Simulation summary

beta-gallium(III) oxide | DFT (LDA) | calculated band gap: 2.50 eV; vs experiment: band gap 4.8 eV
Ba2TiGe2O8 (Cmm2) | PBE0 | calculated band gap: 6.36 eV
Ag8GeS6 (No. 33), geometry optimized with r2SCAN | G0W0@r²SCAN | calculated band gap: 1.50 eV; vs experiment: band gap 1.4 eV (single crystal)
LuCd4O(BO3)3 (No. 8), geometry optimized with r2SCAN | hybrid DFT (HSE06) | calculated band gap: 3.72 eV
(NH4)6Sb4(SO4)3F12 (No. 143) | r²SCANh | calculated band gap: 5.36 eV
monoclinic chlorate of potash | r²SCANh | calculated band gap: 6.94 eV; vs experiment: band gap 8.0 eV (reflection and photoemission yield spectra)
Ba9SrTi10O30 (barium strontium titanium oxide) (No. 75) | r²SCAN0 | calculated band gap: 4.43 eV
Ba2CuTeO6 (No. 12) | HSE06+D3 | calculated band gap: 3.43 eV
Na3VB6O13 (No. 19) | vdW-DF-cx | calculated band gap: 3.41 eV
Li2MoO3(TeO3) (No. 14) | r²SCANh | calculated band gap: 4.15 eV
Pb4Ga4GeS12 (No. 114), geometry optimized with r2SCAN | LC-ωPBE | calculated band gap: 7.69 eV; vs experiment: band gap 2.35 eV (tetragonal, approximate)
SrHI3O9 (No. 14), geometry optimized with r2SCAN | DD-RSH-CAM with spin-orbit coupling | calculated band gap: 6.02 eV
Tl2CeP2S7 (No. 14) | vdW-DF2 | calculated band gap: 0.52 eV
KY(TeO3)2 (No. 62), geometry optimized with r2SCAN | CAM-B3LYP | calculated band gap: 7.24 eV
RbPb2Cl5 (rubidium lead chloride) (No. 14) | RPBE | calculated band gap: 3.55 eV; vs experiment: band gap 4.83 eV (monoclinic)
chalcopyrite AGSe | HSEsol | calculated band gap: 1.35 eV; vs experiment: band gap 1.83 eV (chalcopyrite, 300 K)